First-principles data

compound & symmetry & case & method & remark & result & measured \\
\hline
WSSe & - & neutral W vacancy defect in a sheet, 36-atom cell & PBE & doubtful & conduction band minimum below the vacuum level 4.69 eV & - \\
InAlO3 (10-10) & P6_3/mmc, hexagonal & 8.5 Å film & LDA & - & calculated lowest direct bandgap 1.448 eV & - \\
orthorhombic GeS & Pnma & sheet, 1 layer & LDA & doubtful: it relaxed to a cell whose proportions differ from the given one's by over 8% & cleaving energy 0.60 J m-2 & - \\
HfZr3 & P63/mmc & Na substituting for Zr, 5.56% Na & PBEsol & - & unit-cell edge length a 6.370 Å; unit-cell parameter c 5.078 Å; average nearest-neighbor distance at the 12-coordinate dopant site 3.191 Å; change in cell volume per atom 0.223 % & - \\
α-quartz SiO2 (0001) & - & 7.3 Å film & PW91 & - & conduction band minimum below the vacuum level 4.49 eV & SiO2 (phase not stated): electron affinity = 0.9 eV \\
GaAlN2 & P3m1, trigonal & substitutional Mn impurity at the Al site (site 2 of 2), under +2% of biaxial strain in the (0001) plane, 12.5% Mn & PBE & - & total spin moment per cell 4 μ_B; maximum site-projected spin moment 3.033 μ_B & - \\
CdInAlO4 (11-20) & R3m, rhombohedral & 8.4 Å film & PBE & - & ⟨d_NN⟩ 1.985 Å; geometric slab thickness excluding atomic radii 7.394 Å; shortest interatomic distance d_min 1.791 Å & - \\
Al6P3Sb2As & C2, monoclinic & - & r2SCAN+D3(BJ) & doubtful: it includes the strain energy of another functional's geometry & formation energy -0.48 eV/atom & - \\
GaAlNAs & P3m1, trigonal & neutral Ga vacancy defect, 36-atom cell, from the pure elements & LDA & doubtful: it includes the strain energy of another functional's geometry & E_form -0.15 eV & - \\
SnSi4C5 & P3m1, trigonal & neutral Si self-interstitial, 30-atom cell, from the pure elements & PBE & doubtful & E_form 5.97 eV & - \\
FeCoPtNi & P4/mmm, tetragonal & neutral Pt antisite on the Fe site, 32-atom cell, from the pure elements & PET-OMat-S (machine-learned potential) & - & E_form 0.35 eV & - \\
3C-SiC & F-43m & - & rVV10 & - & average volume per atom 10.7 Å3/atom & volume = 10.35 Å³/atom (diffraction) \\